Simulation summary

compound; space group; system; measured; functional; calculated energy gap [eV]
RbHg₂GaTe₄; I222, orthorhombic; using the RbHg₂InTe₄ cell parameters; -; MGGAC; 2.00
CdHg2S2Se; R3m; -2.25% biaxial strain in the (0001) plane, other dimensions held; -; HSE06; 0.69
ZrTe5; Cmcm; -; band gap = 0.01 eV (orthorhombic Cmcm, single crystal, 2 K, magneto-optical transmission); LDA; 0.00
MnTaNb; P3m1, trigonal; -; -; HSE06; 0.00
W₂AlInS₈; Cm, monoclinic; -; -; PBEsol; 0.00
CAsF₅N₂OSe₂; P2₁/c, monoclinic; using the CAsF₅N₂OS₂ cell parameters; -; LDA; 2.29
Zn₂Pb₂SnSe₅; I4/mmm, tetragonal; at p = 4 GPa; -; HSE06; 0.00
MgCdHg₂S₄; P3m1, trigonal; -; -; PBEsol; 0.17